Computed values

Formula & Symmetry & Case & Functional & Remark & Result & expt. \\
\hline
CuTiO3 (copper titanate) & P-1, No. 2 & - & DFT (PBEsol) & doubtful: the gap is so narrow that the bands may be inverted & electron band mass 2.26 m_e & - \\
Hg8Ag & I4/mmm, No. 139 & on the lattice of Au8Ag & DFT (PBEsol) & - & density of states N(E) averaged over approximately EF ± 0.2 eV 0.313 states/eV per atom & - \\
ordered Cd0.25Zn0.75O & R-3m, No. 166 & -1% biaxial strain in the (0001) plane & HSE06 hybrid DFT & - & theoretical band gap 1.93 eV & Cd0.25Zn0.75O (alloy, P63mc): band gap = 2.46 eV (film, near-band-edge luminescence) \\
PdAu6Sn & I4/mmm, No. 139 & - & r²SCAN+D3(BJ)-ATM & - & E_form -0.10 eV per atom & - \\
UIrSi & Pnma, No. 62 & - & MACE-MPA-0 (machine-learned potential) & - & volume per atom 17.9 Å³/atom & - \\
MgZn4SSe4 & R3m & -0.75% biaxial strain in the (10-10) plane & GW (G₀W₀@r²SCAN) & - & theoretical band gap 2.87 eV & - \\
RbScSSe & R3m, No. 160 & on the lattice of KScSSe & r2SCAN meta-GGA & - & G_VRH 34.66 GPa; Hill Young's modulus EH 87.69 GPa; second-order elastic constant C11 104.8 GPa; second-order elastic constant C12 33.26 GPa; second-order elastic constant C13 43.32 GPa & - \\
α-cadmium diphosphide & - & at 4 GPa & DFT (PBEsol) & - & electron band mass 0.48 m_e & - \\
Y3CoC4 & C2/m & on the lattice of Ca3CoC4 & r2SCAN meta-GGA & - & average distance from each atom to its closest neighbor 1.817 Å; mean radius of the first coordination shell around the yttrium site 2.819 Å & - \\
CsBe4As3 & P4/mmm, No. 123 & -3% uniaxial strain along [001] & HSE06 hybrid DFT & - & electron band mass 0.33 m_e & - \\
Ba2PbRu3O9 & R-3m, No. 166 & - & r2SCAN meta-GGA & - & volume per atom 13.5 Å³/atom & - \\
MgBH5 & C2/c, No. 15 & - & r2SCAN meta-GGA & - & hole effective mass (harmonic mean over directions) 1.430 m_e & - \\
Ti3MnPt12 & Im-3m & - & DFT (PBEsol) & - & E_form -0.77 eV per atom & - \\
MnRh3O8 & R-3m & - & DFT-LDA & - & magnetic moment per atom 0.17 μB/atom & - \\
VNi3Si2 & P-6m2, No. 187 & - & SCAN & - & density of states N(E) averaged over approximately EF ± 0.2 eV 0.692 states/eV per atom & - \\
Ba3ZnAlSn2 & Imm2 & - & DFT (PBEsol) & without LO-TO splitting & highest optical phonon frequency at Γ 289 cm⁻¹ & - \\
PtNi3Cu2 & P-3m1 & - & HSEsol & - & magnetic moment per atom 0.48 μB/atom & - \\
cubic calcium metasilicate perovskite & Pm-3m, No. 221 & - & HSE06 hybrid DFT & - & theoretical band gap 5.83 eV & - \\
TaMo3Se7Te & P3m1, No. 156 & - & r²SCAN+D3(BJ) & - & E_form -0.74 eV per atom & - \\
Pt3Ag2Cu2 & I4mm, No. 107 & - & DFT-LDA & - & density of states N(E) averaged over approximately EF ± 0.2 eV 0.684 states/eV per atom & - \\
SnGe & Amm2 & -1.5% uniaxial strain along [100] & r2SCAN meta-GGA & - & density of states N(E) averaged over approximately EF ± 0.2 eV 0.374 states/eV per atom; longitudinal stress in uniaxial tension (+) or compression (−) -1.135 GPa & - \\
MnHg3Se4 & P-43m & +1% biaxial strain in the (111) plane & HSEsol & - & magnetic moment per atom 0.62 μB/atom & - \\
Ac2HfN2S2 & I4/mmm, No. 139 & -1.5% uniaxial strain along [001] & DFT (PBEsol) & - & volume per atom 19.3 Å³/atom & - \\
Co2NiAl & Fm-3m & -0.8% uniaxial strain along [111] & PET-OMat-S (machine-learned potential) & - & total energy per atom referenced to zero strain 0.837 meV per atom; longitudinal stress in uniaxial tension (+) or compression (−) -2.997 GPa & - \\
YTiTaO6 (yttrium titanium tantalate) & P-31c, No. 163 & - & rSCAN & - & theoretical band gap 3.79 eV & - \\
CrGaBr2F & P4/mmm, No. 123 & spins alternating (001) planes & HSE06 hybrid DFT & - & magnetic moment per atom 0.00 μB/atom & - \\
half-Heusler MgCuSb & F-43m, No. 216 & +3% biaxial strain in the (001) plane & PBEsol+D3(BJ) & doubtful & ⟨σ∥⟩ (tension positive) 3.789 GPa & - \\
FeBi2F8 & C2/m, No. 12 & - & HSE06 hybrid DFT & - & shortest Bi nearest-neighbour distance 2.133 Å; maximum first-shell bond length around bismuth 2.831 Å & - \\
L10 CoPt & P4/mmm & +4.5% biaxial strain in the (001) plane & DFT (PBEsol) & - & ⟨σ∥⟩ (tension positive) 11.96 GPa & - \\
CSe2 & P42/mnm & +0.75% shear strain between [110] and [001] & rev-vdW-DF2 & - & theoretical band gap 2.36 eV & - \\
TaNb2MoC4 & P1, No. 1 & Cm order & r2SCAN meta-GGA & - & D_calc 9.625 g/cc; average distance from each atom to its closest neighbor 2.194 Å & - \\
BaHfSn2O6 & P4mm, No. 99 & - & r²SCANh & - & theoretical band gap 3.86 eV & - \\